First-principles data

Task: estimate the hybrid DFT (HSE06) result for rhombohedral LaAlO3 (R-3c).
Answer: volume 11 Å³ per atom
As measured, it has a volume of 10.85 Å³/atom (diffraction).

Task: estimate the DFT (r2SCAN) result for In2Ga3O7 (#166).
Answer: volume 12 Å³ per atom

Task: estimate the DFT (r2SCAN) result for RaPb2 (#164).
Answer: volume 40 Å³ per atom

Q: What does r2SCAN0 give for Na14Ho13F53 (#1)?
A: The volume is 13 Å³ per atom.

Task: estimate the DFT (r2SCAN) result for YTc5Si (#38).
Answer: volume 17 Å³ per atom

Task: estimate the DFT (r2SCAN) result for Ti5Re8Cu (#123).
Answer: volume 15 Å³ per atom

Task: estimate the r2SCAN+rVV10 result for Tl3InSe3 (#2).
Answer: volume 30 Å³ per atom

Task: estimate the r2SCAN+rVV10 result for MgBe2S3 (#36).
Answer: volume 17 Å³ per atom

Q: What does r2SCAN+rVV10 give for ZnRh2Se4 (#227)?
A: The volume is 20 Å³ per atom.

Task: estimate the DFT (r2SCAN) result for stannite Cu2ZnSiTe4 (#121).
Answer: volume 27 Å³ per atom

Task: estimate the hybrid DFT (HSE06) result for Na3In2Hf4N8F (#166).
Answer: volume 13 Å³ per atom

Q: What does r2SCAN+U give for Mg8Ni3O12 (#151)?
A: The volume is 9 Å³ per atom.

Q: What does r2SCAN+U give for Cu2ScGaO4 (#164)?
A: The volume is 12 Å³ per atom.

Q: What does DFT (r2SCAN) give for Mo3Tc2Si3 (#72)?
A: The volume is 14 Å³ per atom.

Q: What does r2SCAN+rVV10 give for Al4SnSb2Te (#82)?
A: The volume is 30 Å³ per atom.

Q: What does DFT (r2SCAN) give for Zn3GaAl4 (P3m1)?
A: The volume is 16 Å³ per atom.

Q: What does DFT (r2SCAN) give for PbBi4Ta2O11Te (#13)?
A: The volume is 16 Å³ per atom.

Task: estimate the DFT (r2SCAN) result for Ca6CuSn2N (#225).
Answer: volume 26 Å³ per atom

Q: What does DFT (r2SCAN) give for Ga4Al5 (R-3m)?
A: The volume is 17 Å³ per atom.

Q: What does DFT (PBEsol) give for Ba3TiRuO6 (R-3c)?
A: The volume is 14 Å³ per atom.

Q: What does DFT (r2SCAN) give for BaZnF4 (#36)?
A: The volume is 15 Å³ per atom.
Experiment gives BaZnF4 (Cmc21) a volume of 14.72 Å³/atom (113 K, diffraction).

Q: What does DFT (r2SCAN) give for YBiCl6 (#146)?
A: The volume is 33 Å³ per atom.

Q: What does hybrid DFT (HSE06) give for Cu2In2Mo9Se11 (#15)?
A: The volume is 21 Å³ per atom.

Q: What does r2SCAN+rVV10 give for Ba(IO3)2 (Pbcn)?
A: The volume is 16 Å³ per atom.